DFT results

compound & space group & case & method & maximum spin magnetic moment on a single atom [Bohr magnetons] & total energy with respect to the ferromagnetically initialised state [meV per Fe atom] & experiment \\
\hline
FeF3 & Pm-3m & spins 90° spiral & HSE06 & 4.157 & -27.04 & FeF3 (Fd-3m): ordered moment 3.32 μB (for Fe, by neutron scattering) \\